DFT results

According to DFT-r2SCAN, cadmium sulfide (CdS) in R3m, no. 160 has an average volume per atom of 25.4 Å3/atom. As measured, CdS (F-43m) has a volume of 24.81 Å³/atom (diffraction).
According to DFT-HSE06, TaCr7 in I4/mmm (at 6 GPa) has an electronic DOS in a window of about ±0.2 eV centered on the Fermi energy of 0.433 states/eV per atom, a modulus of rigidity (Hill average) of 128.8 GPa, a polycrystalline Young's modulus (Hill) of 337.6 GPa, an elastic stiffness constant C11 of 453.7 GPa, an elastic stiffness constant C12 of 268.7 GPa and an elastic stiffness constant C13 of 169.6 GPa.
According to DFT-PBEsol, Nb4CoPtAl6 in P-3m1 has an average volume per atom of 14.9 Å3/atom.
According to DFT-PBEsol, ZrBaAs2 in P63/mmc, no. 194 (+0.5% biaxial strain in the (10-10) plane) has a calculated band gap of 0.00 eV.